Measurements on unstrained MgSiO3 (Pbca) find a highest zone-centre phonon of 1152 cm⁻¹ (60 K, polarised infrared reflectance). With DFT (PBEsol), we obtain for enstatite (MgSiO3) (sheared by +1.5% between the [010] and [001] axes) (remark: without LO-TO splitting) a highest optical phonon frequency at Γ of 1122 cm⁻¹.